First-principles data

crystal; space group; system; measured; theory; result
Au2ClBr; I41md; -1.2% biaxial strain in the (001) plane; -; DFT-PBE; "lattice constant a 7.232 Å; lattice constant c 9.116 Å; density 7.095 g/cm³; mean distance to the nearest neighbour 2.356 Å; shortest distance from Br to its first shell of neighbours 2.437 Å; longest distance from Br to its first shell of neighbours 2.437 Å"
zinc-blende ZnS; F-43m, #216; -; a = 5.409 Å (sphalerite, 298 K), density = 4.04 g/cm³ (sphalerite, 298 K); DFT-PBEsol; "lattice constant a 5.354 Å; density 4.216 g/cm³; mean distance to the nearest neighbour 2.319 Å; shortest distance from Zn to its first shell of neighbours 2.319 Å; longest distance from Zn to its first shell of neighbours 2.319 Å"
Ti₄Co₇Ge₆; Im-3m, #229; at a pressure of 4.5 GPa; -; DFT-PBE; "lattice constant a 7.596 Å; density 7.880 g/cm³; mean distance to the nearest neighbour 2.446 Å; shortest distance from Co to its first shell of neighbours 2.371 Å; longest distance from Co to its first shell of neighbours 2.375 Å; change in volume -2.413 %"
H₄NF; P6₃mc, #186; (0001) in-plane biaxial strain of +0.5%; "unstrained H4NF (P63mc): a = 4.436, c = 7.158 Å (diffraction); unstrained H4NF (wurtzite (B4), P63mc): density = 1.0092 g/cm³"; DFT (LDA); "lattice constant a 4.363 Å; lattice constant c 6.990 Å; density 1.067 g/cm³; mean distance to the nearest neighbour 1.148 Å; shortest distance from H to its first shell of neighbours 1.059 Å; longest distance from H to its first shell of neighbours 1.060 Å"